First-principles data

HSE06 predicts that Co2GaGe (space group Fm-3m) (on the lattice of Co2AlGe) has a DOS near E_F (about ±0.2 eV) of 0.242 states/eV per atom, a near-E_F spin polarization of 2.13 % and a maximum spin magnetic moment on a single atom of 1.010 Bohr magnetons.

WC gives La4Au3Ge (space group Pmm2) a DOS near E_F (about ±0.2 eV) of 0.892 states/eV per atom.

PBEsol predicts that MnCoGe (space group P63/mmc, No. 194) (uniaxial [11-20] strain of -0.75%) has a DOS near E_F (about ±0.2 eV) of 0.799 states/eV per atom, a near-E_F spin polarization of -11.99 %, a maximum spin magnetic moment on a single atom of 2.475 Bohr magnetons, a strain energy of 0.537 meV atom⁻¹ and a tension-positive uniaxial stress of -1.921 GPa. In the lab, MnCoGe (hexagonal Ni2In-type, P63/mmc) shows an ordered moment of 2.4 μB (for Mn, NMR).

SOGGA gives Pt3In (space group I4/mmm, No. 139) a DOS near E_F (about ±0.2 eV) of 0.886 states/eV per atom, a Fermi-surface average of v_F of 3.374 10⁵ m/s, an arithmetic mean of the Voigt and Reuss shear moduli of 61.92 GPa, an isotropic Young's modulus in the Voigt–Reuss–Hill (VRH) scheme of 170.7 GPa, an elastic tensor component C11 of 292.4 GPa and an elastic tensor component C12 of 191.0 GPa.

v2-sregTM gives Ir5Ni (space group Amm2, No. 38) (P = 4 GPa) a DOS near E_F (about ±0.2 eV) of 1.339 states/eV per atom.

BLYP predicts that BaIrSn (space group P4/nmm, No. 129) (cell parameters taken from BaIrGe) has a DOS near E_F (about ±0.2 eV) of 0.771 states/eV per atom.

r²SCAN gives TaTi (space group P4/nmm, No. 129) a DOS near E_F (about ±0.2 eV) of 1.740 states/eV per atom and a Fermi-surface average of v_F of 3.397 10⁵ m/s.

HSE06 predicts that Zr2FeAu (space group Pmc21, No. 26) has a DOS near E_F (about ±0.2 eV) of 0.631 states/eV per atom.

LDA (VWN) predicts that TiCoCu (space group I4mm, No. 107) (P = 7.5 GPa) has a DOS near E_F (about ±0.2 eV) of 0.760 states/eV per atom, a Fermi-surface average of v_F of 2.116 10⁵ m/s and a maximum spin magnetic moment on a single atom of 0.000 Bohr magnetons.

PBEsol gives V4CrS4 (space group I4/m, No. 87) a DOS near E_F (about ±0.2 eV) of 0.664 states/eV per atom.

HSE06 gives HfCr3C2N2 (space group C2/m, No. 12) a DOS near E_F (about ±0.2 eV) of 0.183 states/eV per atom.

r²SCAN gives Mo3IrN (space group Pm-3m, No. 221) (cell parameters taken from Cr3IrN) a DOS near E_F (about ±0.2 eV) of 0.698 states/eV per atom, an arithmetic mean of the Voigt and Reuss shear moduli of 276.0 GPa, an isotropic Young's modulus in the Voigt–Reuss–Hill (VRH) scheme of 717.1 GPa, an elastic tensor component C11 of 1112 GPa, an elastic tensor component C12 of 335.1 GPa and an elastic tensor component C44 of 218.9 GPa.

r²SCAN gives LaAu5 (space group F-43m, No. 216) a DOS near E_F (about ±0.2 eV) of 0.528 states/eV per atom, an arithmetic mean of the Voigt and Reuss shear moduli of 17.35 GPa, an isotropic Young's modulus in the Voigt–Reuss–Hill (VRH) scheme of 49.68 GPa, an elastic tensor component C11 of 147.4 GPa, an elastic tensor component C12 of 107.4 GPa and an elastic tensor component C44 of 15.76 GPa.

r²SCAN gives ordered IrGa0.2Al0.8 (space group P4/mmm, No. 123) (+1.5% shear, axes [110] and [001]) a DOS near E_F (about ±0.2 eV) of 0.272 states/eV per atom, a strain energy of 1.226 meV atom⁻¹ and a shearing stress of 1.938 GPa.

r²SCAN-L predicts that SnNi3 (space group I4/mmm) has a DOS near E_F (about ±0.2 eV) of 0.926 states/eV per atom.

SCAN+rVV10 predicts that In4GaP4Bi (space group R3m) (-2% biaxial strain in the (0001) plane) has a DOS near E_F (about ±0.2 eV) of 0.151 states/eV per atom.

PBEsol gives MgIrRhAl (space group F-43m, No. 216) a DOS near E_F (about ±0.2 eV) of 0.261 states/eV per atom and a Fermi-surface average of v_F of 9.435 10⁵ m/s.

PBEsol+D3(BJ) gives rhombohedral elemental phosphorus (uniaxial [1-100] strain of +0.5%) a DOS near E_F (about ±0.2 eV) of 0.185 states/eV per atom and a Fermi-surface average of v_F of 6.346 10⁵ m/s.

PBEsol predicts that Ti3Ni2Zn (space group P4/mmm, No. 123) (+1.5% shear, axes [001] and [110]) has a DOS near E_F (about ±0.2 eV) of 1.305 states/eV per atom, a strain energy of 0.534 meV atom⁻¹ and a shearing stress of 0.900 GPa.

LDA gives Ti4MnAg3 (space group P4/mmm) a DOS near E_F (about ±0.2 eV) of 1.004 states/eV per atom and a maximum spin magnetic moment on a single atom of 0.000 Bohr magnetons.

PBEsol gives Mo2Co3Si4 (space group Imm2, No. 44) ((001) plane strained biaxially by +2.4%) a DOS near E_F (about ±0.2 eV) of 0.760 states/eV per atom, a strain energy of 15.85 meV atom⁻¹ and an average of the two in-plane principal stresses (tension taken as positive) of 7.783 GPa.

MS2 predicts that IrRh3 (space group Pm-3m, No. 221) has a DOS near E_F (about ±0.2 eV) of 1.195 states/eV per atom and a Fermi-surface average of v_F of 4.979 10⁵ m/s.

MS2 predicts that Cu4SnO5 (space group I4/m, No. 87) has a DOS near E_F (about ±0.2 eV) of 0.504 states/eV per atom.

HSE06 gives Ta5Fe4Cu (space group P4/mmm, No. 123) a DOS near E_F (about ±0.2 eV) of 0.544 states/eV per atom, a near-E_F spin polarization of 15.17 % and a maximum spin magnetic moment on a single atom of 2.539 Bohr magnetons.

AM05 predicts that FeCo3Ni2 (space group Cmmm, No. 65) has a DOS near E_F (about ±0.2 eV) of 1.108 states/eV per atom, a near-E_F spin polarization of -72.35 % and a maximum spin magnetic moment on a single atom of 2.618 Bohr magnetons.

LDA predicts that Mg2Sc2Mn (space group I4/mmm, No. 139) has a DOS near E_F (about ±0.2 eV) of 0.823 states/eV per atom, a near-E_F spin polarization of -39.15 % and a maximum spin magnetic moment on a single atom of 0.875 Bohr magnetons.

PBEsol gives Sc2MnIr2NiAl2 (space group P-4m2) a DOS near E_F (about ±0.2 eV) of 0.750 states/eV per atom, a near-E_F spin polarization of -52.62 %, an arithmetic mean of the Voigt and Reuss shear moduli of 61.97 GPa, an isotropic Young's modulus in the Voigt–Reuss–Hill (VRH) scheme of 164.6 GPa, an elastic tensor component C11 of 281.2 GPa and an elastic tensor component C12 of 84.92 GPa.

rev-vdW-DF2 predicts that Sn2TiTe2Se4 (space group C2/m) (-1% biaxial strain in the (001) plane) has a DOS near E_F (about ±0.2 eV) of 0.635 states/eV per atom, a strain energy of 0.941 meV atom⁻¹ and an average of the two in-plane principal stresses (tension taken as positive) of -0.570 GPa.

PBEsol gives Zr3Ti3GaBi2 (space group P-62m, No. 189) ((0001) in-plane biaxial strain of +2.4%, no out-of-plane cell relaxation) a DOS near E_F (about ±0.2 eV) of 0.444 states/eV per atom, a strain energy of 17.90 meV atom⁻¹ and an average of the two in-plane principal stresses (tension taken as positive) of 5.761 GPa.

PBEsol gives RbGeO (space group I4/mmm) (at 1 GPa) a DOS near E_F (about ±0.2 eV) of 0.173 states/eV per atom.

rev-vdW-DF2 predicts that W2MoCo3 (space group Pmm2, No. 25) (P = 3 GPa) has a DOS near E_F (about ±0.2 eV) of 1.151 states/eV per atom.

PBEsol gives Hf2Mn3Ga (space group R-3m, No. 166) (P = 5 GPa) a DOS near E_F (about ±0.2 eV) of 0.928 states/eV per atom.